First-principles data

tetragonal Sn₈GePb₇ in #81, -1.6% biaxial strain in the (110) plane; r2SCAN meta-GGA; computed Eg: 0.00 eV
orthorhombic InGaSbAs in #25; vdW-DF-C09; computed Eg: 0.00 eV
Ca3GeO in Imma; LAK; computed Eg: 0.38 eV; vs observed: band gap 0.8 eV (powder, diffuse reflectance)
tetragonal LaZn₃Al in #107, +0.8% uniaxial strain along [110]; r2SCAN meta-GGA; computed Eg: 0.00 eV